Computed values

InAlO3 (space group R3m, rhombohedral), [0001] axis strained uniaxially by +1.6% by r2SCAN -> calculated VBM–CBM gap 2.63 eV
BeAu (space group Pm-3m, cubic) by r2SCAN -> density of states within about 0.2 eV of the Fermi energy 0.223 states/eV per atom, mean Fermi velocity ⟨vF⟩ 13.63 10⁵ m/s
CoAu2Cu3 (space group P2/m, monoclinic), +0.5% isotropic strain within the (001) plane by PBE -> lattice parameter along the a axis 4.635 Å, lattice constant b 2.740 Å, c-axis length 6.716 Å, mass density 12.70 g/cm3, mean nearest-neighbor separation 2.615 Å, shortest Cu nearest-neighbour distance 2.576 Å
TiGe2O6 (space group C2, monoclinic), +1.5% isotropic strain within the (001) plane by mBJ -> calculated VBM–CBM gap 5.42 eV
RuO4 (space group C2/c, monoclinic), pressure: 6 GPa by r2SCAN+rVV10 -> volume 12.0 Å3/atom
2H-AlN by rev-vdW-DF2 -> reciprocal of the direction-averaged inverse hole effective mass 0.697 m_e, Voigt–Reuss–Hill shear modulus 122.6 GPa, Young's modulus (Voigt–Reuss–Hill average) 304.9 GPa, single-crystal elastic constant C11 381.5 GPa, single-crystal elastic constant C12 131.9 GPa [lab value: shear modulus 126 GPa (ceramic, hot-pressed), Young's modulus 310 GPa (ceramic, 99.8% pure), C11 410 GPa, C12 140 GPa (hexagonal, single crystal, extracted by fitting measured SAW data, surface acoustic wave velocities)]
ordered Mg0.5Zn0.5S (space group P4/mmm, tetragonal) by revTPSS (remark: doubtful: it includes the strain energy of another functional's geometry) -> ΔHf -1.03 eV per atom
ZnSiN2 (space group P3m1, trigonal) by PET-OMat-S (machine-learned potential) (remark: without LO-TO splitting) -> ω_max(Γ) 975 cm⁻¹
InGaAlP3 (space group P3m1), +1.5% biaxial strain in the (11-20) plane by PBE+D3(BJ) -> electron effective mass 0.11 m_e
NaLaZr2O6 (space group Imm2) by MACE-MPA-0 (machine-learned potential) -> volume 13.9 Å3/atom
HfZrO4 (space group P-4m2), -3% biaxial strain in the (001) plane, other dimensions held by r2SCAN -> calculated VBM–CBM gap 4.97 eV
Cd4Hg2SSe5 (space group P3m1, trigonal), under biaxial strain of +1.6% in the (11-20) plane, other dimensions fixed by PBE -> mean nearest-neighbor separation 2.688 Å, shortest Cd nearest-neighbour distance 2.645 Å, longest Cd bond length in the first coordination shell 2.726 Å
dhcp Al by PW91 (remark: doubtful) -> mean Fermi velocity ⟨vF⟩ 12.56 10⁵ m/s
CdSnO2 (space group P2_1/m, monoclinic) by LDA -> volume 16.5 Å3/atom
FeZn13 (space group C2/m, monoclinic), +0.8% isotropic strain within the (001) plane by PET-OMAD-S (machine-learned potential) -> volume 13.9 Å3/atom [lab value: unstrained FeZn13 (C2/m): volume 14.66 Å³/atom (293 K, diffraction)]
Fe2PtNi9 (space group P4/mmm), +3% biaxial strain in the (001) plane, other dimensions held by PBE -> magnetic moment 0.95 μB/atom